Q: What does BLYP give for the Sc-La-Pt-Al compound ScLaPt2Al2 in P-3m1, no. 164 (at 4 GPa)?
A: The volume per atom is 20.5 A^3/atom.

Task: estimate the HISS result for AuAgCl6 in R-3.
Answer: volume per atom 24.9 A^3/atom

Q: What does PET-OMat-S (machine-learned potential) give for the Zr-Mo compound Zr2Mo in C2/m, no. 12?
A: The volume per atom is 20.4 A^3/atom.

In experiments on unstrained SnZnAs2 (I-42d), the volume is 25.04 Å³/atom (diffraction).
Task: estimate the PET-MAD-S 1.6 (machine-learned potential) result for chalcopyrite SnZnAs2 (-0.5% biaxial strain in the (001) plane).
Answer: volume per atom 25.2 A^3/atom